DFT results

Pb2KRbAs2 (P3m1, trigonal) by PET-MAD-S 1.6 (machine-learned potential) (remark: without LO-TO splitting) -> highest-frequency Γ mode without LO–TO splitting 182 cm-1
Mn2YO6 (P-31m, trigonal) by PET-OMat-S (machine-learned potential) -> arithmetic mean of the Voigt and Reuss shear moduli 58.82 GPa, Hill-averaged Young's modulus 155.3 GPa, C11 241.2 GPa, C12 120.7 GPa, C13 106.2 GPa, C33 171.8 GPa
PdCr2Te4 (C2/m), on the lattice of PdTi2Te4 by DFT-HSE06 -> total magnetic moment per atom 0.88 μB per atom
Sc4SrBaO8 (P-31m, trigonal) by SG4 -> computed minimum direct band gap 4.157 eV
WTa2Hf3N6 (P3m1, trigonal), uniaxial strain ε = -1.5% along [11-20] by DFT-r2SCAN -> strain averaged over the two transverse directions 0.396 %
RhPd3 (C2/m) by DFT-PBEsol (remark: doubtful) -> D(E) averaged from about 0.2 eV below to about 0.2 eV above EF 2.016 states/eV per atom
ordered AlAs0.75Sb0.25 (P-4m2, tetragonal) by DFT-HSE06 -> computed electronic band gap 1.67 eV
CrAsSiO (Pmmn), spins up-up-down-down by MS0 -> total magnetic moment per atom 0.00 μB per atom
epsilon-Bi2O3, (001)-plane biaxial strain: -1.2% by DFT-PBEsol -> electron effective mass m* 0.52 m_0
Ruddlesden–Popper Ti2Sr3O7, (100)-plane biaxial strain: -0.75% by MACE-MPA-0+D3(BJ) (machine-learned potential) -> volume per atom 12.9 A^3/atom; vs expt.: unstrained Ti2Sr3O7 (I4/mmm): volume = 12.92 Å³/atom (diffraction)
C10H4F2O2Se (Pnma, orthorhombic) by r²SCAN+D3(BJ) -> electron effective mass m* 2.59 m_0
Cu2BeGeS4 (Ama2, orthorhombic) by DFT-HSE06 -> computed electronic band gap 1.69 eV
Sc2InGaO6 (R3), +0.75% uniaxial strain along [11-20] by DFT-PBEsol -> electron effective mass m* 0.42 m_0
Mo3Ru5 (P4/mmm, tetragonal) by MS-B86bl (remark: doubtful) -> D(E) averaged from about 0.2 eV below to about 0.2 eV above EF 0.919 states/eV per atom
ZnHg2MgTe4 (I-4, tetragonal) by DFT-HSE06 -> volume per atom 33.2 A^3/atom
HfVPt2Se8 (P2/m), no spin by HSE06+D3(BJ) (remark: doubtful: it includes the strain energy of another functional's geometry) -> total energy referenced to the ferromagnetically initialised calculation 884.7 meV per V atom
Ni2W2Si3Ge (P4mm), +1.5% shear strain between [100] and [001] by DFT-HSE06 -> D(E) averaged from about 0.2 eV below to about 0.2 eV above EF 0.550 states/eV per atom, E_strain 0.555 meV per atom, τ_shear 0.335 GPa
MoOBr2 (C2/m), at 4 GPa by r²SCAN+rVV10 -> volume per atom 19.6 A^3/atom
Pd4NdCa3 (P4/mmm, tetragonal) by MACE-MPA-0 (machine-learned potential) (remark: without LO-TO splitting) -> highest-frequency Γ mode without LO–TO splitting 204 cm-1
Bi2SnBa2 (Cmc2_1, orthorhombic) by PET-OMat-S (machine-learned potential) -> arithmetic mean of the Voigt and Reuss shear moduli 10.87 GPa, Hill-averaged Young's modulus 28.13 GPa, Poisson's ratio (Voigt–Reuss–Hill average) 0.293, aggregate compressional wave velocity VP 2.401 km/s, S-wave velocity of the polycrystalline material 1.298 km/s, ΘD (elastic) 124.3 K
PdNi2Ti (P4/mmm, tetragonal) by DFT-PBEsol -> C13 165.0 GPa, C33 303.3 GPa, C44 136.3 GPa, Poisson's ratio (Voigt–Reuss–Hill average) 0.288, aggregate compressional wave velocity VP 6.190 km/s, S-wave velocity of the polycrystalline material 3.375 km/s
MnRbSe2 (I-4m2, tetragonal) by PBEsol+DMFT -> largest paramagnetic-state d-shell local moment at long times 3.745 μ_B, largest instantaneous d-shell magnetic moment 3.918 μ_B
Co6Rh (C2/m, monoclinic), (001)-plane biaxial strain: +1.5%, cell clamped out of plane by DFT-PBEsol -> total magnetic moment per atom 1.52 μB per atom
BeCaO2 (I-42d), +1.5% biaxial strain in the (001) plane, other dimensions held by HSE06+BSE -> lowest direct exciton binding energy 0.761 eV, reflectivity at 589 nm 10.42 %, 589 nm refractive index 1.953
Bi2CN2O2 (P-3m1), +2.4% biaxial strain in the (10-10) plane by DFT-HSE06 -> volume per atom 15.9 A^3/atom
CrCu2SiSe4 (Pmn2_1, orthorhombic) by MACE-MPA-0 (machine-learned potential) (remark: without LO-TO splitting) -> highest-frequency Γ mode without LO–TO splitting 366 cm-1
Zn3STe2 (Imm2, orthorhombic) by AK13 -> hole conductivity effective mass (directional harmonic mean) 0.364 m_0
cubic SnMg2 by DFT-r2SCAN -> wavenumber of the lowest-lying optical phonon at the Brillouin zone centre (negative if imaginary) 194.6 cm-1
NiFe2W (P4/mmm, tetragonal), (001)-plane biaxial strain: +0.8% by DFT-PBEsol -> cell parameter a 3.638 Å, cell length c 3.480 Å, volumetric mass density 12.77 g cm⁻³, average nearest-neighbour interatomic distance 2.517 Å, d_min(Fe–first shell) 2.517 Å, longest Fe bond length in the first coordination shell 2.572 Å
Y2SO6 (I-42m, tetragonal) by DFT-PBEsol -> hole conductivity effective mass (directional harmonic mean) 2.473 m_0
ReCdBa2O6 (Fm-3m, cubic) by DFT-r2SCAN -> computed electronic band gap 0.00 eV
CoAlWTi3 (Amm2, orthorhombic) by PET-OMat-S (machine-learned potential) -> volume per atom 15.2 A^3/atom